DFT results

formula  space group  system  method  result  measured
Al₂PAs  P3m1  at 2 gigapascals  PBE+D3(BJ)  theoretical smallest direct gap 1.853 eV  -
Fe5Co4Mn  P4/mmm  -  PBEsol  formation enthalpy 0.0 eV per atom  -
TaMoS4  Cm  +1.5% biaxial strain in the (100) plane  PBE+D3(BJ)  cell volume per atom 18 Å³ per atom  -
TaAl₅C₄Si₂  P3̄m1  -  PET-OMat-S (machine-learned potential)  GH 54.22 GPa; modulus of elasticity (Hill average) 142.2 GPa; C11 267.9 GPa; C12 82.62 GPa; C13 50.84 GPa; C33 234.7 GPa  -
Ba₃Mn₂O₈ (barium manganese oxide)  R3̄m  [0001] axis strained by +1.5%, remaining dimensions unchanged  PBEsol  highest spin moment of any atom 1.576 μ_B; strain energy 1.325 meV atom⁻¹; longitudinal stress in uniaxial tension (+) or compression (−) 2.182 GPa  -
chalcopyrite AgGaSe₂  I4̄2d  -1.6% [100] uniaxial strain  revPBE+D3(BJ)  theoretical band gap 0.4 eV  unstrained AgGaSe2 (I-42d): band gap 1.8 eV (powder, optical band gap)
BiSb5Se9  -  sheet  PBE  theoretical band gap 0.5 eV  -
pyrochlore Cd₂Ta₂O₇  -  +2% [110] uniaxial strain  WC  theoretical band gap 1.9 eV  unstrained Cd2Ta2O7 (Fd-3m): band gap 3.35 eV
Co-Au-Ag-Cd compound CoAu₃AgCd₃  P4mm  -  PBE  theoretical band gap 0.0 eV  -
wurtzite InN  P6₃mc  -  optB88-vdW  bulk modulus B 124 GPa  bulk modulus 139 GPa (wurtzite, from measured elastic constants)
rock-salt ZnO  -  biaxially strained by -1% in the (110) plane  PBEsol  cell volume per atom 10 Å³ per atom  unstrained ZnO (P63mc): volume 11.80 Å³/atom (diffraction)
CaTl2Si2  P4mm  -1% biaxial strain in the (110) plane  PBEsol  cell length a 4.476 Å; cell length c 7.023 Å; crystal density 5.960 g/cm^3; mean distance to the closest neighbouring atom 2.820 Å; minimum distance from Si to its nearest neighbors 2.734 Å; maximum first-shell Si–neighbour separation r_max 3.243 Å  -